First-principles data

## BaFeTeO6 [P312]
r2SCAN+rVV10 results
remark: doubtful: the run may have ended in a false, metastable or unconverged electronic or spin state
max. atomic spin moment m_s: 3.419 μ_B

## perovskite SrIrO3 [Pnma], (100) surface, 5.6 Å film
DFT-LDA results
calculated band gap: 0.00 eV
lab value: bulk SrIrO3 (Pnma): band gap 0 eV (a metal, no gap)

## Ca5Sn3H [Fmmm], neutral vacant H site (VH), pure-element reservoirs, 36-atom supercell
PET-OMAD-S (machine-learned potential) results
ΔE_f: 0.77 eV

## SrTiPt2Al [I-4m2], substitutional Ge impurity at the Al site (GeAl), 1-in-5 replacement
r2SCAN meta-GGA results
substitutional energy: 0.46 eV

## Rb2SbF5 [Cmcm], Mg substituting for Sb, 1 in 4
B3LYP results
calculated widest gap in the density of states around E_F: 3.504 eV
calculated HOMO-LUMO energy gap ΔE_HL: 2.131 eV
cell spin magnetic moment: 1 μ_B
max. atomic spin moment m_s: 0.203 μ_B

## Ag2SiTe3 [Cmc2_1]
mTASK results
directional harmonic mean hole mass ⟨1/m_h*⟩⁻¹: 0.529 m_e

## half-Heusler MnIrSn
HSE06 hybrid DFT results
mean atomic volume: 19.7 Å^3/atom
lab value: volume 19.69 Å³/atom (diffraction)

## ordered Cd0.5Hg0.5S [R-3m], (10-10)-oriented surface, 5.9 Å thick
HSEsol results
electron affinity (EA): 3.88 eV

## Sc2Pd2Ga [Immm], (100)-oriented surface, 8.5 Å thick
AM05 results
electronic density of states near the Fermi level (within about 0.2 eV): 0.767 states/eV per atom

## Ta3W2Mo [P4/mmm]
EAM (force field) results
Voigt–Reuss–Hill shear modulus: 97.45 GPa
E_VRH: 256.7 GPa
single-crystal elastic constant C11: 338.0 GPa
single-crystal elastic constant C12: 180.8 GPa
single-crystal elastic constant C13: 181.4 GPa
single-crystal elastic constant C33: 339.2 GPa

## Au4In2Sb [P21/m], neutral In vacancy (6-fold site), 28-atom cell
r2SCAN meta-GGA results
average outward relaxation of the first-neighbor shell around the defect: -0.007 angstrom
maximum host-atom displacement Δr_max: 0.240 angstrom

## TaMn2Si [Fm-3m], (110)-oriented surface, 6.2 Å thick
SevenNet-0 (machine-learned potential) results
E_surf: 2.32 J m⁻²

## niobium(IV) carbide [P-6m2]
r2SCAN+rVV10 results
mean atomic volume: 11.5 Å^3/atom
lab value: NbC (Fm-3m): volume 11.16 Å³/atom (diffraction)

## BaPdS2 [Cmcm], substitutional Sb impurity at the S site (SbS), 1-in-16 replacement
r2SCAN meta-GGA results
cell spin magnetic moment: 1 μ_B
max. atomic spin moment m_s: 0.293 μ_B

## HfTi2C3 [I4/mmm]
HSE06 hybrid DFT results
electronic density of states near the Fermi level (within about 0.4 eV): 0.100 states/eV per atom

## MnCu3Al6 [P3m1]
r2SCAN meta-GGA results
electronic density of states near the Fermi level (within about 0.2 eV): 0.224 states/eV per atom
spin polarization near the Fermi level: -18.28 %
max. atomic spin moment m_s: 2.511 μ_B

## Zr2S3 [P-31c]
r2SCAN+SOC results
electronic density of states near the Fermi level (within about 0.4 eV): 0.422 states/eV per atom

## Mg2Ir5B2Ge [P4/mbm], substitutional C impurity at the B site (CB), 1-in-8 replacement
DFT (PBEsol) results
substitutional energy: 2.52 eV

## GdFe2B2 [I4/mmm]
PET-OMat-S (machine-learned potential) results
mean atomic volume: 12.5 Å^3/atom

## Zr2NbCN2 [I4/mmm], neutral antisite N on the C sublattice (NC), 30 atoms/cell
r2SCAN+SOC results
electronic density of states near the Fermi level (within about 0.4 eV): 0.306 states/eV per atom

## InGa3BP5 [R3m], (11-20)-oriented surface, 3.8 Å thick
DFT (PBEsol) results
ionization potential (IP): 5.45 eV

## Ca2CuAu [Cmmm]
SCAN results
electronic density of states near the Fermi level (within about 0.4 eV): 0.613 states/eV per atom

## ordered In0.5Ga0.5P0.25Sb0.75 [P3m1], (11-20)-oriented surface, 8.7 Å thick
HSE06 hybrid DFT results
electron affinity (EA): 3.64 eV

## TaCo2Al [Fm-3m], Pd substituting for Ta, 1 in 8
PBEsol+DMFT results
maximum dynamically screened moment of a d shell in the paramagnetic state: 0.434 μ_B
instantaneous d-shell moment (maximum over sites): 1.443 μ_B